Computed values

We ran vdW-DF-cx on rhombohedral Sc2GaLaO6 [R3] (-3.6% biaxial strain in the (10-10) plane) and found that its hole effective mass (harmonic mean over directions) is 1.721 mₑ. We ran DFT-PBE on monoclinic Bi2Fe2Sr [Pm] and found that its mean atomic volume is 25 Å^3/atom. When trigonal ordered Ga0.5Al0.5As [P3m1] is calculated with MACE-MPA-0 (machine-learned potential), the mean atomic volume is 24 Å^3/atom. We ran PET-MAD-S 1.6 (machine-learned potential) on trigonal AlGa2Sb3 [P3m1] and found that its frequency of the lowest Γ-point optical mode (negative values denote imaginary frequencies) is 30.00 cm^-1. When orthorhombic TaTiN [Cmmm] is calculated with DFT-PBEsol, the theoretical energy gap is 0.0 eV. We ran HSE06+D3(BJ)-ATM on KBiO2 [R-3m] (on the lattice of RbBiO2) and found that its theoretical smallest direct gap is 2.821 eV. When cubic Ni7Hf4Ge6 [Im-3m] (-0.8% uniaxial strain along [001]) is calculated with DFT (LDA), the near-Fermi-level density of states (DOS, window half-width ≈ 0.4 eV) is 0.735 states/eV per atom. When cubic GaMn3 [Pm-3n] is calculated with r2SCAN+rVV10 (remark: not the ground state; doubtful: it includes the strain energy of another functional's geometry), the ΔE_f is 0.2 eV/atom. We ran DFT-PBE on tetragonal Al3Rh [P4/mmm] (remark: without LO-TO splitting) and found that its highest phonon wavenumber at q = 0 (without LO–TO splitting) is 305 cm^-1. When SnGeSSe [Pm] (+1% biaxial strain in the (001) plane) is calculated with rev-vdW-DF2, the maximum distance from Se to its first-shell neighbors is 2.821 Å and the strain perpendicular to the (001) plane is -0.581 %. We ran DFT-PBEsol on TlGaTeSe [Amm2] and found that its density is 7.256 g/cc, its mean distance to the closest neighbouring atom is 2.694 Å, its cell length a is 6.577 Å, its b-axis lattice constant is 11.52 Å and its unit-cell parameter c is 11.62 Å. In the lab, unstrained AlP (zincblende, F-43m) shows a static permittivity of 9.8 (298 K). We ran DFT-PBEsol on zinc blende aluminium phosphide (+1.5% uniaxial strain along [001]) and found that its ε(0) is 11. When orthorhombic ZnSnN2 [Pna21] is calculated with DFT (r2SCAN), the energy difference ΔE with respect to the Ima2 phase is -443.7 meV atom⁻¹. In experiments on ZnS (zincblende, F-43m), the band gap is 3.66 eV (300 K). We ran DFT (r2SCAN) on rock salt zinc sulphide [Fm-3m] (remark: doubtful: the gap is so narrow that the bands may be crossed or inverted) and found that its theoretical smallest direct gap is 2.768 eV. We ran DFT-PBEsol on V3Fe3Co2 [P-4m2] (+1% biaxial strain in the (001) plane) and found that its cell length a is 4.051 Å, its unit-cell parameter c is 5.585 Å, its density is 7.940 g/cc, its mean distance to the closest neighbouring atom is 2.439 Å, its minimum distance from Fe to its nearest neighbors is 2.429 Å and its maximum distance from Fe to its first-shell neighbors is 2.471 Å. When orthorhombic Zr4CN3 [Pmmm] (at 3 GPa) is calculated with DFT-PBEsol, the near-Fermi-level density of states (DOS, window half-width ≈ 0.4 eV) is 0.292 states/eV per atom. We ran PBE+D3(BJ) on rhombohedral PtSO [R3m] (remark: doubtful) and found that its unit-cell parameter c is 15.61 Å. We ran r2SCAN+D3(BJ)-ATM on orthorhombic ordered Hf0.75Ti0.25N [Cmmm] and found that its theoretical energy gap is 0.0 eV. When orthorhombic ZrGeH2 [Pmm2] is calculated with PET-OMat-S (machine-learned potential) (remark: doubtful: it relaxed to a cell whose proportions differ from the given one's by over 8%), the mean atomic volume is 12 Å^3/atom. We ran HSE06@PBE on tetragonal Rb2FBr [P4/mbm] (at 8 GPa) and found that its theoretical energy gap is 5.8 eV. We ran DFT-PBEsol on orthorhombic ordered Ge0.25Si0.75O2 [Immm] and found that its maximum distance from O to its first-shell neighbors is 1.884 Å. When AlSb [F-43m] (+3% biaxial strain in the (111) plane, other dimensions held) is calculated with PET-MAD-S 1.6+D3(BJ) (machine-learned potential), the strain-induced change in total energy is 20.73 meV atom⁻¹ and the average in-plane normal stress (+ tensile, − compressive) is 3.528 GPa. As measured, SnNi2Sc2 (P4/mbm) has a volume of 17.00 Å³/atom (diffraction). We ran DFT-PBE on tetragonal SnNi2Sc2 [P4/mbm] and found that its mean atomic volume is 17 Å^3/atom. We ran DFT-PBE on monoclinic PdMn [C2/m] (remark: not the ground state) and found that its net magnetization is 2.2 Bohr magnetons per atom.